iridium monosilicide (IrSi) (space group P2$_1$3) by PBEsol (remark: without LO-TO splitting) -> ω$_{max}$(Γ) 356 cm⁻¹
Ta$_2$NbCN$_2$ (space group Imm2), +2% biaxial strain in the (001) plane by PBE -> DOS near E$_F$ (about ±0.4 eV) 0.248 states/eV per atom, strain energy per atom 15.95 meV atom⁻¹, mean in-plane stress σ$_∥$ (positive = tensile) 10.58 GPa
Pt$_3$S$_2$Se$_4$ (space group Cm), +2% uniaxial strain along [001], other dimensions held by GFN1-xTB (tight binding) (remark: doubtful: it relaxed to a cell whose proportions differ from the given one's by over 8%) -> DOS near E$_F$ (about ±0.2 eV) 0.070 states/eV per atom, strain energy per atom 0.897 meV atom⁻¹, uniaxial normal stress (compression negative) 0.774 GPa
CdSe, sheet by LDA -> valence band maximum below the vacuum level 5.2 eV
thorium dioxide (ThO$_2$) (space group P4$_2$/mnm) by r2SCAN -> lowest zone-center optical phonon frequency (negative if imaginary) 67.03 cm⁻¹, relative permittivity ε$_r$ (electronic contribution, averaged over directions) 4.012, long-wavelength index of refraction (isotropic average) 2.003, extraordinary minus ordinary refractive index 0.112; vs measured: ThO2 (Fm-3m): electronic permittivity 4.3 (square of refractive index above lattice frequencies); ThO2 (thorianite, Fm-3m): refractive index 2.2 (at 589 nm)
KHgSb (space group P6$_3$mc) by WC -> atomic volume 39 Å³/atom
Sn$_2$SiTe$_4$Se$_2$, 2D form by r2SCAN -> work function φ 5.3 eV
tetragonal zirconia by PBEsol -> electron effective mass m* 0.76 m_0
Nb$_6$CN$_5$ (space group C2/m) by PET-OMAD-S (machine-learned potential) (remark: without LO-TO splitting) -> ω$_{max}$(Γ) 744 cm⁻¹
Sc7Cl10 (space group C2/m), -0.5% biaxial strain in the (001) plane by PBEsol -> atomic volume 23 Å³/atom; vs measured: unstrained Sc7Cl10 (C2/m): volume 23.71 Å³/atom (diffraction)
LiBeN (space group P2$_1$/c) by PBEsol -> calculated band gap 2.6 eV
lithium hexafluorostannate (Li$_2$SnF$_6$) (space group P$\bar{3}$1m), +1% uniaxial strain along [11-20] by PBE -> lattice constant a 5.050 Å, cell parameter along the c axis 4.619 Å, ρ$_{calc}$ 3.990 g/cm^3, average nearest-neighbour interatomic distance 2.018 Å, minimum first-shell distance around Li 2.049 Å, longest center-to-vertex distance in the Li coordination polyhedron 2.074 Å; vs measured: unstrained Li2SnF6 (α, Li2ZrF6 type, P-31m): a = 4.95, c = 4.56 Å (low-temperature phase)
Nb$_2$Si$_3$C$_5$ (space group R3m), -1% uniaxial strain along [0001] by PBEsol -> lattice constant a 3.179 Å, cell parameter along the c axis 40.20 Å, ρ$_{calc}$ 4.674 g/cm^3, average nearest-neighbour interatomic distance 1.933 Å, minimum first-shell distance around C 1.892 Å, longest center-to-vertex distance in the C coordination polyhedron 2.141 Å
RuCo$_3$Si$_4$ (space group R3), +1.5% shear strain between [0001] and [1-100] by PBEsol -> net spin moment 0.1 μ_B/atom
Sb4Se3Te3, sheet, +4.5% biaxial strain in its plane by r2SCAN -> electron effective mass m* 0.14 m_0
EuAl$_2$Ge$_2$O$_8$ (space group P$\bar{3}$) by PBE+U -> atomic volume 15 Å³/atom
TiWAl$_{10}$ (space group P312) by rSCAN -> calculated band gap 0.0 eV
BaSr$_2$Zr$_3$O$_9$ (space group P$\bar{3}$m1) by PBEsol -> electron effective mass m* 0.48 m_0
Ti$_2$CN (space group R$\bar{3}$m), +1% biaxial strain in the (0001) plane by GFN1-xTB (tight binding) -> strain energy per atom 2.909 meV atom⁻¹, mean in-plane stress σ$_∥$ (positive = tensile) 4.400 GPa
Sn$_2$GeSeTe$_2$ (space group P$\bar{3}$m1) by AM05 -> atomic volume 28 Å³/atom
Ba2 Hf1 O6 Ru1 (space group Fm-3m, cubic), +0.75% [001] uniaxial strain by r2SCAN -> ρ$_{calc}$ 7.912 g/cm^3, average nearest-neighbour interatomic distance 2.192 Å, minimum first-shell distance around Hf 2.067 Å, longest center-to-vertex distance in the Hf coordination polyhedron 2.084 Å, mean transverse normal strain -0.164 %
ferrous chloride (FeCl$_2$), 2D form, on the lattice of MgCl2 by PBE -> net spin moment 1.3 μ_B/atom
NdNiPdAl$_3$ (space group P6$_3$/mmc) by PBE (remark: doubtful) -> DOS near E$_F$ (about ±0.4 eV) 1.903 states/eV per atom, spin polarisation near the Fermi level 69.36 %
Ti2Hf3Nb2C7 (space group Imm2), +1.5% biaxial strain in the (001) plane by r2SCAN -> DOS near E$_F$ (about ±0.4 eV) 0.231 states/eV per atom, strain energy per atom 9.242 meV atom⁻¹, mean in-plane stress σ$_∥$ (positive = tensile) 8.632 GPa